First-principles data

At the DFT-r2SCAN level, Mn2Co2N (P4/mmm) (-1% biaxial strain in the (110) plane) shows a calculated VBM–CBM gap of 0.0 eV.
At the HSE06@PBE level, Pb2CaMoO6 (Fm-3m) (on the lattice of Ba2CaMoO6) shows a calculated VBM–CBM gap of 3.4 eV.
According to rVV10, rutile GeO2 (2.5 GPa) has a calculated VBM–CBM gap of 1.0 eV. In the lab, GeO2 (rutile, P42/mnm) at ambient pressure shows a band gap of 4.68 eV.
According to HSE06@PBE, tetragonal LiPN2 (I-42d) (-1.5% equibiaxial strain in (001), other strain components zero) has a calculated VBM–CBM gap of 5.1 eV.
At the DFT-PBEsol level, trigonal YScInN3 (P3m1) shows a calculated VBM–CBM gap of 1.1 eV.
According to HSE06@PBE, CdS (P63mc) (on the lattice of CdSe) has a calculated VBM–CBM gap of 1.8 eV. As measured, unstrained CdS (wurtzite, P63mc) has a band gap of 2.5 eV.
According to GFN1-xTB (tight binding), monoclinic Ti3SiO8 (C2/m) (-0.8% biaxial strain parallel to (001)) has a calculated VBM–CBM gap of 1.5 eV.
At the DFT-PBEsol level, rhombohedral BaCdSn2O6 (R3) shows a calculated VBM–CBM gap of 1.1 eV.
According to DFT-r2SCAN, PbGeC2 (P-4m2) (+2% uniaxial strain along [110], other dimensions held) has a calculated VBM–CBM gap of 0.3 eV.
According to GW (G₀W₀@PBE), rhombohedral Ga2PAs (R3m) has a calculated VBM–CBM gap of 1.6 eV. Experimentally, Ga2PAs (alloy, F-43m) has a band gap of 2.0 eV (300 K).
At the rev-vdW-DF2 level, rock-salt YN (Fm-3m) (remark: doubtful: the gap is so narrow that the bands may be crossed or inverted) shows a calculated VBM–CBM gap of 0.1 eV. As measured, it has a band gap of 1.5 eV.
According to HSE06@PBE, orthorhombic Mg3ZnTe4 (Cmmm) (uniaxial strain ∥ [001]: +3%) has a calculated VBM–CBM gap of 0.7 eV.
At the DFT-PBE level, orthorhombic Pb3GeSn2 (Imm2) (+3% biaxial strain parallel to (010)) shows a calculated VBM–CBM gap of 0.0 eV.
At the DFT-HSE06 level, InAlPAs (P-4m2) shows a calculated VBM–CBM gap of 1.6 eV.
According to mBJ, Si3As3N (P63/m) (-1.5% biaxial strain in the (0001) plane) has a calculated VBM–CBM gap of 0.6 eV.
According to DFT-HSE06, a sheet of WSeTe has a calculated VBM–CBM gap of 1.8 eV.